At the r2SCANh level, Ba16Cu15InO24 (Cm, No. 8) shows a volume of 21.3 Å³/atom. At the HSE level, CuGaSnSe4 (I-4, No. 82) shows a volume of 25.5 Å³/atom. In experiments on Sr2Cu2CoO2S2 (I4/mmm), the volume is 15.68 Å³/atom (diffraction). At the r²SCAN level, Sr2Cu2CoO2S2 (I4/mmm) shows a volume of 15.7 Å³/atom. At the r²SCAN level, PrEu (P-6m2, No. 187) shows a volume of 38.2 Å³/atom. According to r²SCAN, FeGaO4 (P2_1/c, No. 14) has a volume of 9.4 Å³/atom. At the r2SCAN+rVV10 level, La4Si2I (R-3m) shows a volume of 34.3 Å³/atom. According to r2SCAN+rVV10, TlTb5Te4 (I4/m, No. 87) has a volume of 29.2 Å³/atom. At the r²SCAN level, BiMg2O4 (C2/m) shows a volume of 12.8 Å³/atom.